| crystal | space group | functional | volume per atom [Å^3/atom] | observed |
|---|---|---|---|---|
| rutile TiO2 | P42/mnm | DFT-r2SCAN | 10 | volume 10.38 Å³/atom (diffraction) |